First-principles data

Au2AgSn [P-6m2], +1.6% biaxial strain in the (0001) plane, other dimensions held by r²SCAN -> mean density of states in a window of roughly ±0.2 eV centred on EF 0.509 states/eV per atom, avg. Fermi velocity vF 7.573 10⁵ m/s, strain energy 5.893 meV/atom, ⟨σ∥⟩ (tension positive) 2.640 GPa
Cd3In2SnO8 [Cm], under biaxial strain of +0.8% in the (010) plane by GGA-PBEsol -> strain energy 0.639 meV/atom, ⟨σ∥⟩ (tension positive) 1.040 GPa
cubic perovskite CsCaCl3 [Pm-3m], +1.5% biaxial strain in the (110) plane by PET-MAD-S 1.6+D3(BJ) (machine-learned potential) -> strain energy 2.203 meV/atom, ⟨σ∥⟩ (tension positive) 0.740 GPa
VWCrN3 [P3m1] by LDA (VWN) -> mean density of states in a window of roughly ±0.2 eV centred on EF 0.633 states/eV per atom
InAlAsBi [Pmm2], -1% biaxial strain in the (100) plane by PET-MAD-S 1.6+D3(BJ) (machine-learned potential) -> atomic volume 29.2 Å³ per atom
CsAgO [I4/mmm], under biaxial strain of -2% in the (001) plane by GGA-PBE -> atomic volume 27.7 Å³ per atom [experimental value: unstrained CsAgO (I4/mmm): volume 26.96 Å³/atom (diffraction)]
PbCdTe2 [R-3m] by revPBE -> bulk modulus K 39 GPa
Zr2S3Se [P3m1] by SevenNet-0 (machine-learned potential) (remark: doubtful: it includes the strain energy of another functional's geometry) -> enthalpy of formation -1.33 eV per atom
β1-NiZn, under biaxial strain of -1.6% in the (001) plane by PET-OMAD-S (machine-learned potential) -> atomic volume 11.4 Å³ per atom [experimental value: unstrained NiZn (P4/mmm): volume 12.19 Å³/atom (diffraction)]
Li2NiIn [F-43m], +2.4% biaxial strain in the (111) plane, other dimensions held by GGA-PBEsol -> mean density of states in a window of roughly ±0.2 eV centred on EF 0.478 states/eV per atom, avg. Fermi velocity vF 6.621 10⁵ m/s, strain energy 7.222 meV/atom, ⟨σ∥⟩ (tension positive) 3.456 GPa
MgCd2ZnSe4 [Cm] by GGA-PBEsol -> hole eff. mass (directional harmonic avg.) 0.247 m_0
AgPb3 [I4/mmm], under biaxial strain of -0.75% in the (100) plane by PET-OMat-S (machine-learned potential) -> strain energy 0.081 meV/atom, ⟨σ∥⟩ (tension positive) -0.055 GPa
Hg2ZnTe3 [C2], +1% uniaxial strain along [100] by GGA-PBE -> lowest zone-center optical phonon frequency (negative if imaginary) 22.51 cm⁻¹
Cd4CBr4 [I4/mmm] by GGA-PBE -> enthalpy of formation -0.11 eV per atom
ferroelectric orthorhombic HfO2 by HSE06@PBE -> theoretical band-gap energy 6.25 eV [experimental value: HfO2 (monoclinic, P21/c): band gap 5.7 eV]
FeNi3Si2 [P-3m1], at a pressure of 6 GPa by GGA-PBE -> mean density of states in a window of roughly ±0.2 eV centred on EF 0.558 states/eV per atom, electron spin polarization in an energy window around EF -9.81 %, largest local magnetic moment (spin contribution) 0.847 μ_B
PdAuAg2 [Pmm2], under biaxial strain of -1% in the (001) plane by GGA-PBEsol -> unit cell dimension a 2.804 Å, lattice parameter b 4.634 Å, lattice parameter c 4.911 Å, density 13.51 g/cm³, nearest-neighbor distance averaged over all atoms 2.802 Å, minimum first-shell distance around Au 2.804 Å
MgAl2O4 spinel [Fd-3m], -1.5% biaxial strain in the (001) plane by GGA-PBEsol -> strain energy 3.590 meV/atom, ⟨σ∥⟩ (tension positive) -3.887 GPa
TaS2, 2D sheet by GGA-PBE -> work function 5.92 eV
Sn2GeSi2 [R3m], +1% biaxial strain in the (0001) plane by GGA-PBEsol -> lattice strain Δd/d0 of the (0001) planes -0.451 %
MgPd6Au [P4/mmm] by SevenNet-0 (machine-learned potential) -> enthalpy of formation -0.26 eV per atom
BeCd2HgSe4 [Pm] by PET-OMAD-S (machine-learned potential) -> Hill shear modulus 19.06 GPa, Hill-averaged Young's modulus 51.24 GPa
ZrSnTe4 [P-4m2] by GGA-PBEsol -> density 6.517 g/cm³, nearest-neighbor distance averaged over all atoms 2.935 Å, unit cell dimension a 4.940 Å, lattice parameter c 7.523 Å, average of the 2 shortest interatomic distances from the Te site 2.935 Å
NbMoC2 [Pmm2] by PBEsol+SOC -> mean density of states in a window of roughly ±0.2 eV centred on EF 0.639 states/eV per atom, avg. Fermi velocity vF 3.533 10⁵ m/s